Q: What does PBEsol give for cubic TaC (remark: without LO-TO splitting)?
A: The highest zone-center phonon is 561 cm⁻¹.

Measurements on Mg2Sn (Fm-3m) find a highest zone-centre phonon of 221 cm⁻¹ (antifluorite, ceramic, 300 K, Raman spectroscopy).
Q: What does PBEsol give for cubic Mg2Sn (remark: without LO-TO splitting)?
A: The highest zone-center phonon is 215 cm⁻¹.

Q: What does GFN1-xTB (tight binding) give for hexagonal close-packed Ti (at 12 GPa) (remark: without LO-TO splitting)?
A: The highest zone-center phonon is 329 cm⁻¹.

Q: What does PET-MAD-S 1.6 (machine-learned potential) give for lithium lead fluoride (LiPbF3) (Pm-3m) (in the LiBaF3 lattice) (remark: without LO-TO splitting)?
A: The highest zone-center phonon is 393 cm⁻¹.

Q: What does LDA give for B2 CoAl (Pm-3m) (at 9 GPa) (remark: without LO-TO splitting)?
A: The highest zone-center phonon is 372 cm⁻¹.

As measured, unstrained SrF2 (fluorite, Fm-3m) has a highest zone-centre phonon of 383 cm⁻¹ (300 K).
Q: What does LDA give for cubic SrF2 ((001) biaxial strain, ε = -2.4%) (remark: without LO-TO splitting)?
A: The highest zone-center phonon is 330 cm⁻¹.

Q: What does PET-OMAD-S (machine-learned potential) give for TiCuAl intermetallic (P3m1) (remark: without LO-TO splitting)?
A: The highest zone-center phonon is 291 cm⁻¹.

Measurements on unstrained NbC (Fm-3m) find a zone-centre TO phonon of 17 THz (zone-centre optical mode, TO and LO not distinguished).
Task: estimate the PBEsol result for rock salt NbC (Fm-3m) ((111) biaxial strain, ε = +1.6%) (remark: without LO-TO splitting).
Answer: highest zone-center phonon 522 cm⁻¹

Q: What does PBEsol give for niggliite (PtSn) (at 4 GPa) (remark: without LO-TO splitting)?
A: The highest zone-center phonon is 200 cm⁻¹.

Q: What does PBEsol give for rubidium gold telluride (RbAuTe) (P63/mmc) (remark: without LO-TO splitting)?
A: The highest zone-center phonon is 118 cm⁻¹.

Experiment gives unstrained CaSe (Fm-3m) a highest zone-centre phonon of 168 cm⁻¹ (single crystal, infrared reflection).
Task: estimate the PBEsol result for rock-salt CaSe (Fm-3m) (-1% biaxial strain in the (001) plane) (remark: without LO-TO splitting).
Answer: highest zone-center phonon 195 cm⁻¹

Task: estimate the SevenNet-l3i5 (machine-learned potential) result for zirconium nitride (ZrN) (Fm-3m) (in the TiN lattice) (remark: without LO-TO splitting).
Answer: highest zone-center phonon 696 cm⁻¹